DFT-HSE06 gives As1 Cd1 Ge1 P1 Sn1 (P1) a high-frequency dielectric constant ε∞ of 16.3, a refractive index n of 4.04, a double refraction of 0.370, an optical reflectivity at photon energies below Eg of 0.364 and a clamped-ion polarisability of 24.1 Å³ per formula unit.
DFT-HSE06 gives monoclinic Sc2O3 a high-frequency dielectric constant ε∞ of 4.24, a refractive index n of 2.06, a double refraction of 0.044, an optical reflectivity at photon energies below Eg of 0.120 and a clamped-ion polarisability of 6.87 Å³ per formula unit. In experiments on Sc2O3 (Ia-3), the electronic permittivity is 4 (from n squared) and the refractive index is 1.96 (polycrystal, at 1060 nm).
DFT-HSE06 predicts that KMnCl3·2H2O (P-1) has a high-frequency dielectric constant ε∞ of 2.53, a refractive index n of 1.59, a double refraction of 0.081, an optical reflectivity at photon energies below Eg of 0.052 and a clamped-ion polarisability of 14.2 Å³ per formula unit.
DFT-HSE06 gives Ca3Ta2O8 (Cmce) a high-frequency dielectric constant ε∞ of 3.07, a refractive index n of 1.75, a double refraction of 0.005, an optical reflectivity at photon energies below Eg of 0.075 and a clamped-ion polarisability of 19.2 Å³ per formula unit.